{"compound": "SnCSi₆", "space_group": "R3m, rhombohedral", "system": "Bi_{Sn}, 1/4 substitution", "method": "optB86b-vdW", "remark": "doubtful: it includes the strain energy of another functional's geometry", "ΔE_sub [eV]": 0.94}
{"compound": "ordered Sc₀.₂₅In₀.₂₅Al₀.₅N(11-20) surface", "space_group": "R-3m, rhombohedral", "system": "7.7-Å-thick slab", "method": "rev-vdW-DF2", "remark": "doubtful: it includes the strain energy of another functional's geometry", "surface energy σ [J/m2]": 2.47}
{"compound": "EuMnO₂", "space_group": "R-3m, rhombohedral", "method": "PBE", "remark": "not the ground state", "formation energy per atom [eV atom⁻¹]": -1.96}
{"compound": "Zr₃NbN₄", "space_group": "Pm-3m, cubic", "method": "PBEsol", "remark": "doubtful: it includes the strain energy of another functional's geometry", "ΔE_mix vs. Fm-3m ZrN and Fm-3m NbN [meV/atom]": 8.131}
{"compound": "MgCdZnO3", "space_group": "P3m1", "system": "(11-20) surface, 6.3 Å film", "method": "PBE", "valence band maximum below the vacuum level [eV]": 5.17}
{"compound": "TiGeO₄(100) surface", "space_group": "Cmmm, orthorhombic", "system": "6.4-Å-thick slab", "method": "B3LYP", "valence band maximum below the vacuum level [eV]": 9.15}
{"compound": "corundum-type In2O3", "space_group": "R-3c", "method": "PBE", "calculated direct gap E_g,dir [eV]": 1.083, "experimental value": "In2O3 (cubic, Ia-3): band gap = 2.8 eV"}
{"compound": "MnPdGe", "space_group": "P-62m, hexagonal", "method": "PBEsol", "unit-cell parameter a [angstrom]": 6.996, "cell length c [angstrom]": 3.027, "mass density [g/cm3]": 9.085, "average distance from each atom to its closest neighbor [angstrom]": 2.546, "smallest interatomic separation [angstrom]": 2.489, "experimental value": "a = 6.645 Å"}